1. aurous sulfate (Au$_2$SO$_4$) (Fddd, No. 70): SevenNet-0+D3(BJ) (machine-learned potential) heat of formation -0.66 eV atom⁻¹
2. rock-salt lutetium monosulfide: PBE+D3 heat of formation -2.02 eV atom⁻¹ [measured: formation enthalpy -416.6 kJ/mol, or -2.159 eV/atom (powder, 298 K, Knudsen effusion mass spectrometry with Gibbs-Duhem integration)]
3. AuSbSn$_2$ (P-3m1, No. 164): PET-OMat-S (machine-learned potential) heat of formation -0.03 eV atom⁻¹
4. GeSi$_2$ (P3m1, No. 156): BLYP (remark: doubtful: it includes the strain energy of another functional's geometry) heat of formation 0.06 eV atom⁻¹
5. DyMo2Fe10 (Immm): DFT (PBE) heat of formation -0.01 eV atom⁻¹
6. VMoS$_5$ (I4mm, No. 107): DFT (PBE) heat of formation -0.30 eV atom⁻¹
7. YAH (yttrium monoaluminate): DFT (PBE) (remark: doubtful: it includes the strain energy of another functional's geometry) heat of formation -3.25 eV atom⁻¹ [measured: YAlO3 (perovskite, Pnma): formation enthalpy -3.7589 eV/atom (298 K)]
8. In$_7$CCl$_{12}$ (R-3, No. 148): DFT (PBE) heat of formation -0.71 eV atom⁻¹
9. WReTe4, sheet: PET-MAD-S 1.6 (machine-learned potential) heat of formation 0.01 eV atom⁻¹
10. TaPtSe$_4$ (P2/m, No. 10): PET-OMat-S (machine-learned potential) (remark: doubtful: it includes the strain energy of another functional's geometry) heat of formation -0.47 eV atom⁻¹
11. Mg$_2$TiSiO$_6$ (R-3, No. 148), R-3-ordered, unlike-pair fraction 100%: DFT (r2SCAN) heat of formation -3.11 eV atom⁻¹
12. Ni7Ru (Fm-3m): DFT (PBEsol) heat of formation 0.08 eV atom⁻¹